Simulation summary

## HfCrCN (R3m, No. 160), P = 5 GPa
GGA-PBE results
net magnetic moment μ: 0.60 μB/atom

## CrTiHfN3 (P3m1, No. 156)
PW91 results
net magnetic moment μ: 0.00 μB/atom

## CuCl2, freestanding sheet, under an in-plane biaxial strain of +1%
r²SCAN results
net magnetic moment μ: 0.00 μB/atom

## RhCoAs (Pnma, No. 62), +3.6% [010] uniaxial strain
WC results
net magnetic moment μ: 0.11 μB/atom

## La4Mn3CoSi4 (Pmm2, No. 25)
GGA-PBEsol results
net magnetic moment μ: 0.33 μB/atom

## FeCo3 (Cmmm, No. 65)
GGA-PBEsol results
net magnetic moment μ: 1.85 μB/atom

## Sr2CuSbO6 (Fm-3m, No. 225)
GGA-PBEsol results
net magnetic moment μ: 0.02 μB/atom

## Fe2CoPd5 (P4/mmm, No. 123), biaxial ε_∥ = -0.75%, (100) plane
BLYP results
net magnetic moment μ: 1.20 μB/atom

## Fe3Co3Mg2C2 (P4mm, No. 99)
LDA results
net magnetic moment μ: 0.49 μB/atom

## MnTe (P63/mmc)
AM05 results
net magnetic moment μ: 0.00 μB/atom

## NiMn (Amm2, No. 38), P = 10 GPa
GGA-PBE results
net magnetic moment μ: 0.00 μB/atom

## Mn2FeNi3 (Pmmm), -1% uniaxial strain along [100]
GGA-PBEsol results
net magnetic moment μ: 1.04 μB/atom

## AgCo2Ni (P4mm), on the lattice of FeCo2Ni
GGA-PBE results
net magnetic moment μ: 0.91 μB/atom

## Li2Fe3TeO8 (P63mc, No. 186), biaxial ε_∥ = +3%, (0001) plane
GGA-PBE results
net magnetic moment μ: 0.99 μB/atom

## MnFe2Ni9 (P-3m1, No. 164), +1.5% [1-100] uniaxial strain
revTPSS results
net magnetic moment μ: 1.24 μB/atom

## Cr3NiB2C (Cmcm, No. 63)
GGA-PBE results
net magnetic moment μ: 0.00 μB/atom

## V2STe2 (P3m1, No. 156), biaxial ε_∥ = -3.6%, (0001) plane
r²SCAN results
net magnetic moment μ: 0.00 μB/atom

## LaCo2As2 (I4/mmm, No. 139), +3% biaxial strain in (001), no Poisson relaxation
GGA-PBEsol results
net magnetic moment μ: 0.35 μB/atom
lab value: LaCo2As2 (I4/mmm): net moment = 0.176 μB/atom (with 1.98 Co atoms per formula unit, at 10 K, from the magnetisation in a field, on a polycrystal)

## MnFeNi6 (P4/mmm, No. 123), biaxial ε_∥ = +1%, (001) plane
GGA-PBE results
net magnetic moment μ: 1.24 μB/atom

## Y2MnCoPb2 (P-4m2, No. 115)
LDA results
net magnetic moment μ: 0.54 μB/atom

## Cu3FeNi2O6 (C2/m, No. 12)
r²SCAN results
net magnetic moment μ: 0.58 μB/atom

## Fe2CoNi (Cm, No. 8), P = 10 GPa
LDA results
net magnetic moment μ: 1.77 μB/atom

## Re2V2S7Te (P3m1)
LDA results
net magnetic moment μ: 0.00 μB/atom

## L10 NiFe (P4/mmm), +0.75% uniaxial strain along [001]
LDA results
net magnetic moment μ: 1.59 μB/atom
lab value: unstrained NiFe (alloy, Fm-3m): saturation moment per atom = 1.64 μB (magnetic induction)